{"formula": "B2 cobalt monosilicide", "case": "spins ferromagnetic", "xc": "LDA", "magnetic moment per atom [μ_B/atom]": 0.3}
{"formula": "Mg2Hg3ZnS6", "sg": "P3m1", "case": "at 1 GPa", "xc": "mBJ", "computed minimum direct energy gap [eV]": 1.594}
{"formula": "GeBiSe3", "sg": "R-3", "case": "on the lattice of SiBiSe3", "xc": "HSE06+D3", "remark": "doubtful: two programs disagree under rev-vdW-DF2", "computed bandgap energy [eV]": 1.1}
{"formula": "Rb2BaSiSe4", "sg": "I-42m", "xc": "HSEsol", "computed minimum direct energy gap [eV]": 3.190}
{"formula": "Hg5ZnSe5Te", "sg": "P3", "case": "+3% biaxial strain in the (0001) plane", "xc": "PBEsol", "V/N [A^3/atom]": 30}
{"formula": "MoInO4", "sg": "P-3m1", "xc": "SCAN", "computed minimum direct energy gap [eV]": 4.089}
{"formula": "BiOBr (bismuth(III) oxybromide)", "case": "2D form, on the lattice of BiOCl", "xc": "PBEsol", "electron affinity (EA) [eV]": 4.6}
{"formula": "Fe6GaAl5", "sg": "Cmmm", "case": "spins alternating (001) planes", "xc": "PBEsol", "density of states within about 0.4 eV of the Fermi energy [states/eV per atom]": 1.219, "largest single-site spin moment (m_max) [Bohr magnetons]": 0.712, "energy difference E − E(FM start) [meV per Fe atom]": 20.34}
{"formula": "ZnGa2GeO6", "sg": "R3", "case": "on the lattice of ZnIn2GeO6", "xc": "SevenNet-l3i5+D3(BJ) (machine-learned potential)", "single-crystal elastic constant C44 [GPa]": 21.30, "VRH Poisson's ratio": 0.071, "v_L (polycrystal) [km s⁻¹]": 3.893, "polycrystalline shear wave velocity [km s⁻¹]": 2.645, "Θ_D (elastic) [K]": 380.8}
{"formula": "Ba2Sr2SiGeS8", "sg": "Pm", "xc": "PBEsol", "hole conductivity effective mass (directional harmonic mean) [m_e]": 0.610}
{"formula": "Na2MoF6", "sg": "P-31m", "case": "-0.75% biaxial strain in the (10-10) plane", "xc": "LDA", "density of states within about 0.2 eV of the Fermi energy [states/eV per atom]": 0.865, "spin polarization ratio near the Fermi energy [%]": 100, "largest single-site spin moment (m_max) [Bohr magnetons]": 1.609}
{"formula": "Ti4ZrFe5", "sg": "P4/mmm", "case": "at 6 GPa", "xc": "r²SCAN", "density of states within about 0.2 eV of the Fermi energy [states/eV per atom]": 0.239, "polycrystalline shear modulus in the Voigt-Reuss-Hill approximation [GPa]": 109.0, "Young's modulus (Voigt–Reuss–Hill average) [GPa]": 280.6, "single-crystal elastic constant C11 [GPa]": 422.1, "single-crystal elastic constant C12 [GPa]": 100.2, "single-crystal elastic constant C13 [GPa]": 125.8}
{"formula": "Ni7Ag2", "sg": "P-62m", "xc": "PBEsol+SOC", "magnetic moment per atom [μ_B/atom]": 0.4}
{"formula": "Zr2CoNi3Ge3", "sg": "Amm2", "case": "+1% biaxial strain in the (001) plane", "xc": "OFR2", "density of states within about 0.2 eV of the Fermi energy [states/eV per atom]": 0.693}
{"formula": "Co5CuIn6", "sg": "Cmmm", "xc": "PBEsol", "v_L (polycrystal) [km s⁻¹]": 4.617, "polycrystalline shear wave velocity [km s⁻¹]": 2.298, "Θ_D (elastic) [K]": 312.4}
{"formula": "C10H4Bi2S2", "sg": "P2_1/c", "case": "+2% biaxial strain in the (001) plane", "xc": "r²SCAN+D3(BJ)", "computed bandgap energy [eV]": 0.0}
{"formula": "Y5AuIn4", "sg": "P4/mmm", "xc": "r²SCAN", "V/N [A^3/atom]": 26}
{"formula": "NiCo4Ge2", "sg": "R-3m", "case": "+0.75% biaxial strain in the (0001) plane", "xc": "HISS", "magnetic moment per atom [μ_B/atom]": 1.1}
{"formula": "Mn3Co", "sg": "P6_3/mmc", "case": "at 2 GPa", "xc": "LDA", "density of states within about 0.2 eV of the Fermi energy [states/eV per atom]": 1.124}
{"formula": "KAgH3", "sg": "I4/mmm", "xc": "PET-OMat-S (machine-learned potential)", "polycrystalline shear modulus in the Voigt-Reuss-Hill approximation [GPa]": 12.96, "Young's modulus (Voigt–Reuss–Hill average) [GPa]": 30.53, "single-crystal elastic constant C11 [GPa]": 37.14, "single-crystal elastic constant C12 [GPa]": 1.79, "single-crystal elastic constant C13 [GPa]": 8.49, "single-crystal elastic constant C33 [GPa]": 30.54}
{"formula": "SrAgBi", "sg": "P-6m2", "xc": "r²SCAN", "single-crystal elastic constant C13 [GPa]": 11.12, "single-crystal elastic constant C33 [GPa]": 63.86, "single-crystal elastic constant C44 [GPa]": 12.42, "VRH Poisson's ratio": 0.287, "v_L (polycrystal) [km s⁻¹]": 3.074, "polycrystalline shear wave velocity [km s⁻¹]": 1.680}
{"formula": "V2Cr2Al5", "sg": "Immm", "case": "-1% biaxial strain in the (001) plane", "xc": "PBEsol", "largest V–ligand distance in the first coordination shell [Å]": 2.801, "(001) out-of-plane strain [%]": 0.601}
{"formula": "BaNiCu2", "sg": "R-3m", "xc": "PBEsol", "computed bandgap energy [eV]": 0.0}
{"formula": "In2PSb", "sg": "P-4m2", "case": "at 3 GPa", "xc": "r²SCAN", "relative volume variation [%]": -4.453}
{"formula": "C14H18Br2At2N2", "sg": "P-1", "case": "at 1.5 GPa", "xc": "r²SCAN", "length of lattice vector a [Å]": 7.258, "lattice constant b [Å]": 8.016, "cell length c [Å]": 8.702, "mass density [g cm⁻³]": 3.033, "average nearest-neighbour interatomic distance [Å]": 1.295, "minimum distance from C to its nearest neighbors [Å]": 1.080}
{"formula": "BeMg2Te3", "sg": "Cmc2_1", "xc": "PET-OMAD-S+D3(BJ) (machine-learned potential)", "ΔE_f [eV/atom]": -0.6}
{"formula": "CaNi2Pd2Al6", "sg": "Amm2", "xc": "PBEsol", "remark": "without LO-TO splitting", "highest phonon wavenumber at q = 0 (without LO–TO splitting) [1/cm]": 345}
{"formula": "Pd3Ni3Ag2AuGa6", "sg": "R3", "xc": "HSE06", "ΔE_f [eV/atom]": -0.4}
{"formula": "BaMgF4", "sg": "Cmcm", "case": "+3% uniaxial strain along [010]", "measured": "unstrained BaMgF4 (Cmc21): optical gap = 9.5 eV (absorption onset from transmission and excitation spectra)", "xc": "SCAN0", "computed bandgap energy [eV]": 10.2}
{"formula": "Pd7Cu", "sg": "Fm-3m", "xc": "RPA@PBEsol", "remark": "doubtful: it includes the strain energy of another functional's geometry", "ΔE_f [eV/atom]": -0.1}
{"formula": "Co5Ni3Ag2", "sg": "Amm2", "xc": "SevenNet-l3i5 (machine-learned potential)", "bulk elastic modulus [GPa]": 162}
{"formula": "USSe", "sg": "Pnma", "xc": "rVV10", "density of states within about 0.4 eV of the Fermi energy [states/eV per atom]": 1.404, "spin polarization ratio near the Fermi energy [%]": 97.04, "largest single-site spin moment (m_max) [Bohr magnetons]": 1.918}